crystal & space group & case & measured & method & calculated Eg (direct) [eV] \\
\hline
Cs2ZnS2O6 & R-3m, No. 166 & - & - & HSE06@PBE & 5.827 \\
Mg3ScGaO6 & R3m, No. 160 & +2.25% [1-100]/[0001] shear strain & - & GGA-PBEsol & 2.694 \\
SiO2 & P6222, No. 180 & under biaxial strain of +1% in the (11-20) plane & unstrained SiO2 (P42/mnm): optical gap 8.75 eV (single crystal, 290 K, optical absorption threshold) & HSE & 7.679 \\
PbF2 & P41212 & on the lattice of SnF2 & unstrained PbF2 (CaF2 type, Fm-3m): band gap 5.0 eV (approximate) & HSE06@PBE & 5.464 \\